DFT results

Within HSEsol, Be2CaPAs [I4mm] is found to have a computed direct gap Eg,dir of 1.338 eV. IrLiRb2Br6 [P-3m1] (-2.4% biaxial strain in the (11-20) plane) was studied in HSE, where its computed direct gap Eg,dir equals 3.101 eV. Ba2SrMgZn2Se6 [C2/m] was studied in HSE, where its computed direct gap Eg,dir equals 3.103 eV and its hole effective mass mh* harmonically averaged over directions equals 0.581 m_e. cadmium(II) oxide [P6_3/m] was studied in B1WC, where its computed direct gap Eg,dir equals 1.387 eV. Experimentally, CdO (Fm-3m) has a smallest direct gap of 2.28 eV (100 K, thermoreflectance). Hg2Cd4STe5 [P3m1] (+1% biaxial strain in the (0001) plane) was studied in M08-HX, where its computed direct gap Eg,dir equals 2.535 eV. Within LDA (VWN), BiLaO2Te [I4mm] is found to have a computed direct gap Eg,dir of 1.196 eV. ordered In0.25Al0.75P0.5As0.5 [Cmm2] (on the lattice of InAl3P2Sb2) was studied in HSE, where its computed direct gap Eg,dir equals 1.662 eV. Within HSE, AlBNP [P3m1] (at 10 GPa) is found to have a computed direct gap Eg,dir of 2.477 eV. HgLi2SiS3Se [Cm] was studied in HSE, where its computed direct gap Eg,dir equals 2.873 eV. Within HSE, Ge5Si [I-4m2] (+1.6% biaxial strain in the (001) plane, other dimensions held) is found to have a computed direct gap Eg,dir of 0.947 eV, a strain energy per atom of 4.562 meV/atom and an avg. in-plane stress (+ = tension) of 2.412 GPa. Cd7S2Se3Te2 [R3m] was studied in HSE, where its computed direct gap Eg,dir equals 0.799 eV and its hole effective mass mh* harmonically averaged over directions equals 0.314 m_e. Within RS-DDH, GeClBr [C2/m] (at 1 GPa) is found to have a computed direct gap Eg,dir of 3.679 eV. Within HSE, TlCs2Cl3 [Immm] is found to have a computed direct gap Eg,dir of 5.127 eV, a modulus of rigidity (Hill average) of 6.52 GPa, a Hill-averaged Young's modulus of 16.99 GPa, a Poisson's ratio νH in the Hill approximation of 0.303, an aggregate compressional wave velocity VP of 2.418 km/s and a polycrystalline transverse sound velocity of 1.285 km/s. Within HSE, In2LiSbTe2 [I-4m2] is found to have a computed direct gap Eg,dir of 1.114 eV and a hole effective mass mh* harmonically averaged over directions of 0.250 m_e. ordered PbS0.8Te0.2 [C2/m] was studied in HSEsol, where its computed direct gap Eg,dir equals 0.752 eV. AlB3As4 [R3m] was studied in HSE, where its computed direct gap Eg,dir equals 1.664 eV. Within evGW0@r2SCAN, RbCsGeBr4 [I4mm] (+1% biaxial strain in the (110) plane) is found to have a computed direct gap Eg,dir of 2.463 eV. Within HSE, Ga2CuAgTe3S [Cm] (-1.5% biaxial strain in the (001) plane) is found to have a computed direct gap Eg,dir of 0.688 eV. ordered Cd0.4Zn0.6S0.8Se0.2 [I-4m2] (on the lattice of Mg2Zn3S4Se) was studied in TASK, where its computed direct gap Eg,dir equals 2.945 eV. Within HSE12, tetragonal SiS2 [I-42d] is found to have a computed direct gap Eg,dir of 4.665 eV. Within RS-DDH, Sr2Ba2P2O [I4/mmm] (-1% biaxial strain in the (001) plane) is found to have a computed direct gap Eg,dir of 1.373 eV. Within GW (G0W0 from PBEsol), alpha-gallium(III) nitride (-1.2% uniaxial strain along [11-20]) is found to have a computed direct gap Eg,dir of 3.103 eV. In the lab, unstrained GaN (wurtzite, P63mc) shows a band gap of 3.42 eV (300 K). Within HSE, ScGaSe2O6F2 [Pm] is found to have a computed direct gap Eg,dir of 5.248 eV. Within r2SCAN+D4, CaK2Cl4 [C2/m] (+2% biaxial strain in the (010) plane) is found to have a computed direct gap Eg,dir of 5.787 eV. Within r2SCAN+rVV10+SOC, Pb3SeTe2 [Immm] (on the lattice of Ba3SeTe2) is found to have a computed direct gap Eg,dir of 0.430 eV. ordered Sc0.5In0.5N [P4/nmm] (+1.5% biaxial strain in the (001) plane) was studied in TPSSh, where its computed direct gap Eg,dir equals 1.374 eV. MgBa4Se5 [R-3m] was studied in HSE12, where its computed direct gap Eg,dir equals 3.244 eV. Within r2SCANh, Ba2AlBiO6 [Fm-3m] is found to have a computed direct gap Eg,dir of 1.220 eV. Within evGW0@PBEsol, CaInCl3 [Cmcm] is found to have a computed direct gap Eg,dir of 5.554 eV. Within rVV10, ordered GaTe0.75Se0.25 [P3m1] (+1.5% shear strain between [0001] and [11-20]) (remark: doubtful: the gap is so narrow that the bands may be crossed or inverted) is found to have a computed direct gap Eg,dir of 0.227 eV. Within HSE, ordered Mg0.25Cd0.75S [P-43m] (-1.6% biaxial strain in the (001) plane) is found to have a computed direct gap Eg,dir of 2.634 eV, a strain energy per atom of 2.139 meV/atom and an avg. in-plane stress (+ = tension) of -0.875 GPa. SnPtLuLi [F-43m] was studied in r2SCAN+rVV10, where its computed direct gap Eg,dir equals 1.509 eV.